Calculated properties

Formula	Symmetry	System	Theory	Remark	Ionization potential [eV]	lab value
Si (111) surface	-	12.6 Å layer with hydrogen surface passivation	DFT-PBEsol	-	4.71	-
r-BN	-	two-dimensional structure, 2 layers thick	HSE06@PBE	doubtful	6.55	-
hexagonal InGaO3 (10-10) surface	P63/mmc	film 8.6 angstroms in thickness	DFT-PBEsol	-	6.17	-
rock-salt MgS (001) surface	-	film 15.5 angstroms in thickness	DFT-PBEsol	-	5.48	-
beta-NaFeO2-type LiInSe2 (010) surface	-	film 17.1 angstroms in thickness	DFT-PBE	-	6.02	-
TiGe2O6 (001) surface	C2	film 5.8 angstroms in thickness	DFT-PBEsol	-	7.19	-
Bi3SbTe6	Cm	sheet, 1 layer	PBEsol+D3(BJ)	-	5.24	-
zinc-blende AlN (110) surface	-	film 15.5 angstroms in thickness	DFT-r2SCAN	-	5.82	AlN (P63mc): ionisation energy 9.5 eV (air-exposed epitaxial film, unchanged after sputter and anneal, synchrotron ARUPS)
rutile TiO2	P42/mnm	(100) surface, 13.9 Å film	DFT-PBEsol	-	7.61	TiO2 (P42/mnm): ionisation energy 8.2 eV ((110) face)
Janus SnSSe	P3m1	two-dimensional structure, 3 layers thick	HSE06@PBE	doubtful	6.83	-
3R-MoS2	-	two-dimensional structure, 4 layers thick	DFT (LDA)	doubtful	5.40	MoS2 (2H monolayer, P63/mmc): ionisation energy 6.02 eV (monolayer, UPS)
In2GaP2As (100) surface	Imm2	film 6.2 angstroms in thickness	DFT-PBE	-	5.19	-
GaAl2Sb3 (010) surface	Imm2	film 19.6 angstroms in thickness	HSE06@PBE	-	4.99	-
trigonal Te (0001) surface	-	film 6.0 angstroms in thickness	DFT-HSE06	-	5.64	Te (P3121): ionisation energy 4.9 eV (sum of gap and electron affinity)
GeSb2S2Te2	-	neutral S on the Te site (next to 3 Sb) in a sheet, supercell of 28 atoms	PBE+D3(BJ)	doubtful	5.23	-
Sr2PdO3	-	(001)-oriented slab, slab thickness of about 13 Å	optB88-vdW	-	2.72	-
ScAlN2 (010) surface	Pna21	film 6.8 angstroms in thickness	r2SCAN+rVV10	-	4.78	-
InTaS2Se2	Pm	two-dimensional structure, 2 layers thick	PBE+D3(BJ)	doubtful	5.56	-
zabuyelite (Li2CO3)	C2/c	(001) surface, 8.4 Å film	DFT-PBE	-	6.04	-
WMoS4	Cm	two-dimensional structure, 2 layers thick	DFT (LDA)	doubtful	5.65	-
CdHg2ZnS4 (010) surface	Cm	film 4.1 angstroms in thickness	DFT-PBE	-	5.83	-
GeSi2N4 (010) surface	P21/m	film 7.4 angstroms in thickness	HSE06@PBE	-	6.71	-
Ga3AlAs4 (010) surface	Cm	film 5.9 angstroms in thickness	DFT (LDA)	-	5.55	-
3R-WS2	R3m	two-dimensional structure, 2 layers thick	PBE0@PBE	doubtful	5.79	WS2 (R3m): ionisation energy 5.74 eV (film, 1 layer)